1. hexagonal In3Co4Au [P-6m2]: PET-OMat-S (machine-learned potential) (remark: without LO-TO splitting) highest phonon wavenumber at q = 0 (without LO–TO splitting) 232 cm⁻¹
2. orthorhombic Cu7Ag2NiPt2 [Pmmm], -2.4% equibiaxial strain in (001): SevenNet-0 (machine-learned potential) E_strained − E_unstrained 7.362 meV atom⁻¹, average of the two in-plane principal stresses (tension taken as positive) -3.946 GPa
3. monoclinic TaBa2LaO6 [C2/m]: DFT-PBEsol ⟨dNN⟩ (Ba site, 4-fold coordination) 2.763 angstrom
4. cubic AlLu4LiSe8 [F-43m]: DFT-PBE (remark: doubtful: it includes the strain energy of another functional's geometry) enthalpy of formation -1.58 eV atom⁻¹
5. tetragonal Ge3Si [P-4m2], under uniaxial strain of -0.75% in the [100] direction: Tersoff (force field) lowest zone-center optical phonon frequency (negative if imaginary) 169.6 cm⁻¹
6. monoclinic Ga5InP3As3 [Pm], under uniaxial strain of -1.5% in the [100] direction: HSE06@PBE calculated smallest direct gap 1.615 eV
7. HgCd2S2Se [P3m1], -2.4% biaxial strain in the (0001) plane: PET-OMat-S (machine-learned potential) V/N 26.9 Å^3/atom
8. monoclinic Ni4CaSrAs4 [C2/m], under uniaxial strain of +3% in the [100] direction: DFT-PBEsol unit cell dimension a 11.08 angstrom, lattice parameter b 4.051 angstrom, cell length c 8.134 angstrom, mass per unit volume 6.527 g cm⁻³, average nearest-neighbor distance 2.498 angstrom, shortest bond length from As to its first coordination sphere 2.323 angstrom
9. FeCoNi2B4 [Pmm2], +1.5% shear strain between [100] and [010]: DFT-PBE density of states within about 0.2 eV of the Fermi energy 0.451 states/eV per atom, spin polarization near EF 3.02 %, maximum atom-resolved spin moment 1.224 μ_B, E_strained − E_unstrained 0.842 meV atom⁻¹, tangential stress 2.253 GPa
10. NbV2C2Sn [Imm2], at 3 GPa: PET-OMat-S (machine-learned potential) V/N 15.3 Å^3/atom
11. monoclinic LiO8 [C2/m], +2% biaxial strain in (001), no Poisson relaxation: PBE+D3(BJ) average nearest-neighbor distance 1.349 angstrom, shortest bond length from O to its first coordination sphere 1.245 angstrom, longest O–X distance (X = first-shell neighbor) 1.260 angstrom
12. triclinic Mn2NaSi3O9 [P-1]: PBE+U maximum atom-resolved spin moment 4.350 μ_B
13. monoclinic TaSbO5 [P2/m]: DFT-PBEsol B0 149 GPa
14. orthorhombic VZr2HfSe8 [Amm2]: DFT-PBEsol V/N 25.0 Å^3/atom
15. orthorhombic RhPtCoFe [Pmmm], at the lattice parameters of FeCoPtNi: DFT (LDA) density of states within about 0.2 eV of the Fermi energy 1.151 states/eV per atom, Fermi velocity averaged over the Fermi surface 3.107 10⁵ m/s, spin polarization near EF 20.59 %, maximum atom-resolved spin moment 2.534 μ_B
16. Fe7Pt [Cmmm]: EAM (force field) G_VRH 88.56 GPa, VRH Young's modulus 232.4 GPa, Poisson's ratio νH in the Hill approximation 0.312, vL (polycrystal) 5.547 km/s, polycrystalline shear wave velocity 2.899 km/s, Debye temperature ΘD from the average sound velocity 427.3 K
17. rhombohedral FeTiLa2O6 [R-3], +1% equibiaxial strain in (0001): MS2 maximum atom-resolved spin moment 0.001 μ_B
18. orthorhombic Zr2MgO5 [Cmcm]: DFT-r2SCAN calculated band gap 4.91 eV
19. tetragonal ZrHfSi2O8 [I-4]: SevenNet-0 (machine-learned potential) enthalpy of formation -3.10 eV atom⁻¹
20. NbS2, sheet, +1.5% uniaxial strain in its plane, at right angles to a shortest lattice vector: DFT (LDA) calculated band gap 0.00 eV
21. monoclinic ScLaSi2O7 [C2], +0.8% equibiaxial strain in (010): DFT-r2SCAN hole effective mass (harmonic mean over directions) 2.515 m_e, E_strained − E_unstrained 1.156 meV atom⁻¹, average of the two in-plane principal stresses (tension taken as positive) 2.018 GPa
22. Ni, FM: DFT (LDA) V/N 10.0 Å^3/atom [experimental value: Ni (Fm-3m): volume 10.94 Å³/atom (293 K, diffraction)]
23. RbScTi2O6 [I-42m], at 5 GPa: DFT-PBEsol hole effective mass (harmonic mean over directions) 1.055 m_e
24. Hg7S2Se5 [R3m]: MACE-MPA-0 (machine-learned potential) V/N 29.9 Å^3/atom
25. cubic ZrPbO3 [Pm-3m]: DFT-PBE V/N 14.7 Å^3/atom [experimental value: ZrPbO3 (Pbam): volume 14.27 Å³/atom (100 K, diffraction)]
26. tetragonal GaInN2 [P-4m2], uniaxially strained by +4.5% along [001], zero transverse strain: SevenNet-l3i5 (machine-learned potential) (remark: without LO-TO splitting) highest phonon wavenumber at q = 0 (without LO–TO splitting) 567 cm⁻¹
27. AuCuIn2Sn4 [P-3m1], -2.4% biaxial strain in the (10-10) plane, other dimensions held: DFT-PBEsol calculated band gap 0.00 eV
28. MnTiO3 [R3c], -2.25% biaxial strain in the (0001) plane: DFT-r2SCAN calculated smallest direct gap 1.125 eV
29. hexagonal Mn3W2Si [P63/mmc], under uniaxial strain of -3.6% in the [0001] direction: SCAN net magnetization 0.80 Bohr magnetons per atom
30. tetragonal TaBiBa2O6 [P4/mmm], under an applied pressure of 7.5 GPa: DFT-r2SCAN V/N 15.1 Å^3/atom
31. trigonal Ga3P2Sb [P3m1], at the lattice parameters of In3P2Sb: MACE-MPA-0 (machine-learned potential) B0 14 GPa
32. PdHf2 [Fm-3m], on the lattice of PdAl2: DFT-PBEsol lowest zone-center optical phonon frequency (negative if imaginary) 191.2 cm⁻¹